{"compound": "Zr₂NiS₄", "space_group": "Cm, monoclinic", "method": "MACE-MPA-0+D3(BJ) (machine-learned potential)", "average volume per atom [Å3/atom]": 18.7}
{"compound": "HRhS₂", "space_group": "Pmn2₁, orthorhombic", "method": "PET-OMAD-S+D3(BJ) (machine-learned potential)", "average volume per atom [Å3/atom]": 14.5}
{"compound": "RuAl₂", "space_group": "P4/mmm, tetragonal", "method": "hybrid DFT (HSE06)", "average volume per atom [Å3/atom]": 16.5}
{"compound": "TiSnSe4", "space_group": "C2/m", "system": "-1.2% biaxial strain in the (100) plane", "method": "rVV10", "average volume per atom [Å3/atom]": 24.8}
{"compound": "SrCuSeF", "space_group": "P4/nmm", "system": "-1% uniaxial strain along [110]", "method": "DFT (PBEsol)", "average volume per atom [Å3/atom]": 17.5, "experiment": "unstrained SrCuSeF (P4/nmm): volume = 18.25 Å³/atom (diffraction)"}
{"compound": "Ta₅MoN₆", "space_group": "P6̄, hexagonal", "method": "DFT (r2SCAN)", "average volume per atom [Å3/atom]": 11.3}
{"compound": "PbSn₂ZnS₄", "space_group": "Cm, monoclinic", "system": "biaxially strained by -1.5% in the (100) plane", "method": "r²SCAN+SOC", "average volume per atom [Å3/atom]": 25.4}
{"compound": "TaTi₃", "space_group": "I4/mmm, tetragonal", "method": "DFT (PBEsol)", "average volume per atom [Å3/atom]": 16.9}
{"compound": "ordered Sr₀.₅Ca₀.₅Mn₂P₂", "space_group": "Cmmm, orthorhombic", "method": "MACE-MPA-0 (machine-learned potential)", "remark": "doubtful: it relaxed to a cell whose proportions differ from the given one's by over 8%", "average volume per atom [Å3/atom]": 16.5}
{"compound": "NiMgGe", "space_group": "P4/nmm", "method": "MACE-MPA-0 (machine-learned potential)", "average volume per atom [Å3/atom]": 16.1, "experiment": "NiMgGe (Pnma): volume = 15.25 Å³/atom (293 K, diffraction)"}
{"compound": "RbLiZnS₂", "space_group": "C2/c, monoclinic", "method": "DFT (r2SCAN)", "average volume per atom [Å3/atom]": 22.3}
{"compound": "AlCu₃", "space_group": "P4/mmm, tetragonal", "method": "DFT (PBEsol)", "average volume per atom [Å3/atom]": 12.0}